With DFT-HSE06, we obtain for Mn6C2O (Cmmm) (remark: doubtful: it includes the strain energy of another functional's geometry) a formation energy from the elements of -0.03 eV per atom. Calculations on CuNaSe (Cmme) (-1% biaxial strain in the (001) plane) with DFT-HSE06 yield a computed minimum direct band gap of 3.215 eV and a median photon energy of the optical transitions of 6.063 eV. Calculations on In$_6$CoMn$_5$ (Immm) with HSE12s (remark: doubtful) yield a mean atomic volume of 23.0 A^3/atom. Calculations on MgSc2HfO (P4/mmm) with DFT (LDA) (remark: doubtful: it includes the strain energy of another functional's geometry) yield a formation energy from the elements of -1.32 eV per atom. Calculations on Lu5CSe4 (I4/m) with AM05 yield a DOS near E$_F$ (about ±0.2 eV) of 0.422 states/eV per atom. Calculations on PdTe (F$\bar{4}$3m) with DFT (LDA) yield a mean atomic volume of 25.3 A^3/atom. Experimentally, PdTe (P63/mmc) has a volume of 21.17 Å³/atom (diffraction). With PET-OMAD-S (machine-learned potential), we obtain for Ag$_8$ZrHf (C2/m) a mean atomic volume of 17.5 A^3/atom. Calculations on Au$_4$Mo (I4/m) with DFT-r2SCAN yield a calculated density of 17.21 g cm⁻³, a mean nearest-neighbor separation of 2.843 Å, a lattice parameter along the a axis of 6.426 Å, a c-axis length of 4.130 Å and a mean distance d$_{avg}$ of the 12 nearest atoms from the Au site of 2.893 Å.